First-principles data

Q: What does r2SCAN give for anatase hafnium dioxide [I41/amd]?
A: The mean atomic volume is 14.0 Å3/atom.
Measurements on HfO2 (P21/c) find a volume of 11.53 Å³/atom (diffraction).

Q: What does r2SCAN+rVV10 give for C4H10N3O5P [P-1]?
A: The electron effective mass m* is 4.10 m0.

Q: What does r2SCAN give for Pr2SiO4(CN2) [P-1]?
A: The shear modulus is 47.4 GPa, the Young's modulus is 123 GPa, the Poisson's ratio is 0.30, the D_calc is 5.04 g/cm^3, the bulk modulus (K) is 87.4 GPa and the universal elastic anisotropy (A_U) is 2.0.

Q: What does r2SCAN+U give for Mn2SnF6 [P-31m]?
A: The energy above the hull (EAH) is 68 meV per atom, the D_calc is 4.20 g/cm^3 and the ΔE_f with SOC is -2.703 eV/atom.

Task: estimate the r2SCAN result for Ca3In2Ge4 [C2/m].
Answer: electronic DOS at the Fermi energy 0.12 per eV per atom

Q: What does r2SCAN+rVV10 give for C6H5ClN2O2 [P-1]?
A: The formation energy is -0.14 eV/atom.

Q: What does HSE06 give for HgSnSe [Cmme]?
A: The theoretical electronic band gap E_g with SOC included is 0.00 eV.

Q: What does r2SCAN give for ScTi3 [Cmcm]?
A: The C44 is 45.3 GPa, the C55 is 52.4 GPa and the C66 is 53.5 GPa.

Task: estimate the r2SCAN result for TiNb12Al3 [Pmmm].
Answer: bulk modulus 166 GPa

Task: estimate the r2SCAN result for Cs2AgLuF6 [Fm-3m].
Answer: mean atomic volume 19.2 Å3/atom

Task: estimate the r2SCAN + spin-orbit coupling result for C22H18N4O2S2 [P-1].
Answer: valence-band spin splitting Δ_v 0.00 meV, valence-band spin-splitting coefficient α 0.00 eV Å, conduction-band spin splitting 0.00 meV and spin-splitting strength α in the conduction band 0.00 eV Å

Task: estimate the r2SCAN result for ScTiPd4 [Cmcm].
Answer: reflectance at 450 nm 54 %, reflectance at 550 nm 49 %, reflectance at 633 nm 53 % and reflectance at 650 nm 52 %

Task: estimate the r2SCAN result for Ti3Cu [P4/mmm].
Answer: unscreened plasma energy of the conduction electrons 3.04 eV, minimum principal-axis bare plasma energy ħω_p,min 2.77 eV, lowest-energy plasmon 16.48 eV, plasmonic quality factor −ε_1/ε_2 at 633 nm 0.56, absorptance averaged over the solar spectrum in the opaque limit 38 % and luminous transmittance of a 10 nm thick film 28 %

Task: estimate the r2SCAN+U result for CuMn2SnCl8 [P2/m].
Answer: formation energy -1.22 eV/atom

Q: What does r2SCAN give for Y5Pt2O12 [C2/m]?
A: The Y 4d projected DOS at the Fermi level (states/eV per Y atom) is 0.033, the Pt 5d projected DOS at the Fermi level (states/eV per Pt atom) is 1.03 and the O 2p projected DOS at the Fermi level (states/eV per O atom) is 0.26.

Task: estimate the r2SCAN result for YCm3(PO4)4 [Cm].
Answer: hole effective mass along [101] 6.1 m0, hole effective mass along [10−1] 35 m0 and b-axis hole effective mass 38 m0

Q: What does r2SCAN give for Sr2ScAlO5 [Ima2]?
A: The occupation n_3d per Sc atom is 1.2, the occupied Sc 3d band center relative to the valence band maximum is -2.32 eV, the occupation n_3p per Al atom is 0.8, the occupied Al 3p band center relative to the valence band maximum is -3.39 eV, the occupation n_2p per O atom is 5.2 and the occupied O 2p band center relative to the valence band maximum is -2.03 eV.

Q: What does r2SCAN give for epsilon-NiIn [P6/mmm]?
A: The electronic DOS at the Fermi energy is 0.42 per eV per atom.

Q: What does r2SCAN give for the 193Ir Mössbauer spectrum of ScIrBi [F-43m]?
A: The Ir Mössbauer shift δ (w.r.t. Ir metal) is 0.32 mm/s and the quadrupole splitting ΔE_Q of Ir is 0.00 mm/s.

Task: estimate the r2SCAN+U result for Ba2Mn(BO3)2 [C2/m].
Answer: bulk modulus 89 GPa

Q: What does r2SCAN give for Y3Sc2Ru2 [C2/m]?
A: The formation energy is -0.30 eV/atom.

Task: estimate the r2SCAN result for Dy4RhIn [F-43m].
Answer: mean atoms-in-molecules (AIM) charge on Dy 0.99 e, mean atoms-in-molecules (AIM) charge on Rh -2.42 e and mean atoms-in-molecules (AIM) charge on In -1.50 e

Q: What does r2SCAN+rVV10 give for Cs4SrCl6 [R-3c]?
A: The energy separation between the two highest valence bands is 0.00 eV.

Task: estimate the r2SCAN+rVV10 result for CsCaYBr6 [P-31c].
Answer: bulk modulus 11 GPa

Task: estimate the r2SCAN result for MoNi2Pt5 [Pbam].
Answer: mean atomic volume 14.2 Å3/atom

Task: estimate the r2SCAN result for Ca5In2 [Ibam].
Answer: small-sphere absorption in water over the 400–700 nm range 27 μm²/μm³ and small-sphere absorption in water over the 700–1350 nm range 5.3 μm²/μm³

Q: What does r2SCAN give for Li2NpN2 [P-3m1]?
A: The net magnetization is 0.00 μ_B/atom.

Task: estimate the r2SCAN result for Na2Nb4O11 [Cc].
Answer: mean atomic volume 12.2 Å3/atom
Measurements on it find a volume of 12.04 Å³/atom (300 K, diffraction).

Task: estimate the r2SCAN+rVV10 shifted to the HSE06 gap result for C12H8ClFN4O7 [P-1].
Answer: refractive index at 589 nm in a direction 42° from the a axis 1.55, refractive index at 589 nm at 34° to the c axis 2.10 and refractive index at 589 nm for light polarized at 28° to b 2.25

Task: estimate the r2SCAN result for Ti2Zn5Al [Pbam].
Answer: occupation n_3d per Ti atom 3.4, titanium 3d band centre (filled states only, Fermi level at zero) -1.24 eV, occupation n_3d per Zn atom 9.9, zinc 3d band centre (filled states only, Fermi level at zero) -7.24 eV, occupation n_3p per Al atom 3.0 and aluminum 3p band centre (filled states only, Fermi level at zero) -3.27 eV

Q: What does r2SCAN+rVV10 shifted to the HSE06 gap give for Sr4Sn2Se9 [Pbam]?
A: The long-wavelength limit of the optical refractive index n_∞ is 2.64, the electronic part of the relative permittivity (ε_el) is 6.95, the n(589 nm) is 3.16, the birefringence in the long-wavelength limit is 0.255, the birefringence at 589 nm is 0.636 and the direct optical absorption onset E_onset at 1 μm⁻¹ is 1.87 eV.

Task: estimate the HSE06 result for SrNbVO6 [P3].
Answer: theoretical E_g (direct) 4.41 eV and theoretical electronic band gap E_g with SOC included 4.39 eV